Computed values

LDA predicts that NbV3C4 (Pm-3m) has a calculated VBM–CBM gap of 0.00 eV.
r2SCAN gives CrTiSiC3 (P3m1) (at the lattice parameters of WTiSiC3) a lowest zone-center optical phonon frequency (negative if imaginary) of 91.71 cm-1.
rev-vdW-DF2 predicts that In2SnSTe2 (P3m1) has a N(E) within ~0.2 eV of EF of 0.316 states/eV per atom.
revPBE0 predicts that BaSr2As2 (P-3m1) has a calculated VBM–CBM gap of 2.80 eV.
rev-vdW-DF2 predicts that ordered Ba0.25Sr0.75Te (P4/mmm) has a formation energy of -1.79 eV per atom.
BLYP predicts that PbMg3Se2Te2 (Amm2) has a hole effective mass mh* harmonically averaged over directions of 0.783 mₑ.
PBEsol predicts that moganite (SiO2) (C2/c) (biaxially strained by +1.5% in the (100) plane) has a cell volume per atom of 13.4 Å3/atom. Experiment gives unstrained SiO2 (C2/c) a volume of 12.67 Å³/atom (298 K, diffraction).
PBEsol predicts that Li2LaScTe4 (P2/m) (at the lattice parameters of Li2LaYTe4) has a calculated smallest direct gap of 0.803 eV.
LDA gives Cd4HgZnTe6 (P3m1) (remark: doubtful: it includes the strain energy of another functional's geometry) a formation energy of -0.29 eV per atom.
HSE06 predicts that Sc2HfVO (P4/mmm) (remark: not the ground state) has a magnetic moment of 0.47 μB/atom.
PET-OMat-S (machine-learned potential) gives Sc3FeO (Pm-3m) (-1.5% biaxial strain in (111), no Poisson relaxation) a lowest zone-center optical phonon frequency (negative if imaginary) of 136.5 cm-1.
PBEsol gives Li4NCl (R-3m) (-0.5% biaxial strain in the (0001) plane) an a-axis lattice constant of 3.594 Å, a length of lattice vector c of 19.67 Å, a density of 1.749 g/cm³, a mean distance to the closest neighbouring atom of 2.063 Å, a minimum distance from N to its nearest neighbors of 1.904 Å and a first-shell N bond distance (max.) of 2.088 Å. Experimentally, unstrained Li4NCl (R-3m) has a = 3.662, c = 19.772 Å (powder).